Simulation summary

Task: estimate the PET-MAD-S 1.6+D3(BJ) (machine-learned potential) result for Sb2SSeTe in R3m.
Answer: lowest Γ-point phonon frequency excluding acoustic modes (imaginary reported as negative) 43.42 cm-1

Task: estimate the rigid-ion Morse (force field) result for orthorhombic CaBaZr₂O₆ in Amm2.
Answer: θD from the mean sound velocity 572.8 K

Q: What does r2SCAN give for tetragonal Cu₂CdZrSe₄ in I4̄2m?
A: The computed Eg^dir is 1.087 eV.

Task: estimate the PBE+U result for orthorhombic Ba₂CaCr₂O₇ in Cmcm.
Answer: volume per atom 13.5 Å^3/atom

Task: estimate the PBEsol result for a free-standing 2D crystal of Ta₂PdSe₆ (uniaxial strain εyy = -1.6%, y in-plane and ⊥ shortest lattice vector).
Answer: transverse in-plane strain ε_trans 0.207 %

Task: estimate the LDA result for orthorhombic NbWMo₂S₈ in Pmm2 (P = 1.5 GPa) (remark: doubtful).
Answer: mean density of states in a window of roughly ±0.4 eV centred on EF 0.239 states/eV per atom

Q: What does PBEsol give for tetragonal MnS in I4̄m2?
A: The largest single-site spin moment (m_max) is 3.890 μ_B.
As measured, MnS (α, Fm-3m) has an ordered moment of 5 μB (for Mn, low temperature, neutron diffraction).

Q: What does PBEsol give for tetragonal BaSrTi₂O₆ in P4/mmm (P4/mmm-ordered, unlike-pair fraction 33%)?
A: The volume per atom is 12.2 Å^3/atom.

Task: estimate the PET-MAD-S 1.6 (machine-learned potential) result for PtBi2 in P31m (+2.4% biaxial strain in the (0001) plane, other dimensions held).
Answer: strain energy per atom 8.205 meV per atom and avg. in-plane stress (+ = tension) 1.764 GPa

Task: estimate the MACE-MPA-0 (machine-learned potential) result for monoclinic Co₃Ni₂Si₁₀ in C2/m.
Answer: shear modulus (VRH average) 67.25 GPa, E_VRH 180.3 GPa, Hill-averaged Poisson ratio 0.341, longitudinal sound velocity vl (polycrystalline) 7.575 km s⁻¹, isotropic aggregate VS 3.721 km s⁻¹ and θD from the mean sound velocity 527.6 K

Task: estimate the PET-OMat-S (machine-learned potential) result for LuNbC2 in R-3m.
Answer: bulk modulus B0 208 GPa

Task: estimate the PBE+D3(BJ) result for trigonal CrBr₂ in P3̄m1.
Answer: density of states at the Fermi level 1.456 states/eV per atom, mean carrier speed at the Fermi energy 1.418 10⁵ m/s, spin polarization P close to the Fermi level 100 %, largest single-site spin moment (m_max) 3.664 μ_B and relative total energy (P42/mnm phase taken as zero) 20.13 meV per atom

Q: What does HSE06 give for a sheet of GeS2 (+0.8% biaxial strain in its plane)?
A: The ionisation energy is 6.50 eV.

Q: What does PBE+U give for NaCu4CrF12 in Cmmm?
A: The lattice parameter along the a axis is 6.661 Å, the unit cell dimension b is 7.115 Å and the unit-cell edge length c is 9.511 Å.

Task: estimate the PBEsol result for Ag3Zn3SnGe in Pm (on the lattice of Pd3Zn3SnGe).
Answer: computed energy band gap 0.00 eV

Task: estimate the PBEsol result for Ge3SiO8 in C2/m.
Answer: effective mass of electrons 0.29 m_e

Q: What does GFN1-xTB (tight binding) give for α-Si₃N₄ ((112̄0)-plane biaxial strain: +1%)?
A: The effective mass of electrons is 0.91 m_e.
In the lab, Si3N4 (amorphous) shows an electron mass of 0.5 m_e (film, approximate value).

Task: estimate the PBEsol result for tetragonal La₃FeAl₂O₉ in P4/mmm ((001)-plane biaxial strain: -3%) (remark: doubtful).
Answer: largest single-site spin moment (m_max) 2.042 μ_B and strain energy per atom 28.19 meV per atom

Task: estimate the MACE-MPA-0 (machine-learned potential) result for Sn3ZrPtS7 in I4mm.
Answer: lowest Γ-point phonon frequency excluding acoustic modes (imaginary reported as negative) -122.0 cm-1

Task: estimate the PBEsol result for InS in Pnma (remark: doubtful).
Answer: density of states at the Fermi level 0.173 states/eV per atom

Q: What does HSE06 give for cubic CsAu in Pm3̄m (-2.25% uniaxial strain parallel to [111])?
A: The computed energy band gap is 0.91 eV.
Experiment gives unstrained CsAu (Pm-3m) an optical gap of 2.6 eV (optical absorption).

Task: estimate the LDA result for cubic Sc₃BSn in Pm3̄m (-1% uniaxial strain parallel to [111]).
Answer: volume per atom 18.7 Å^3/atom
Experimentally, unstrained Sc3BSn (Pm-3m) has a volume of 19.10 Å³/atom (diffraction).

Task: estimate the HSE06 result for rhombohedral Sr₃EuSi₈ in R32 (remark: doubtful: the step to a band edge, which was taken from another method's bands, may not hold here).
Answer: computed energy band gap 0.00 eV

Task: estimate the PBE result for tetragonal Fe₈Ni₄P₅ in I4/m.
Answer: largest single-site spin moment (m_max) 1.130 μ_B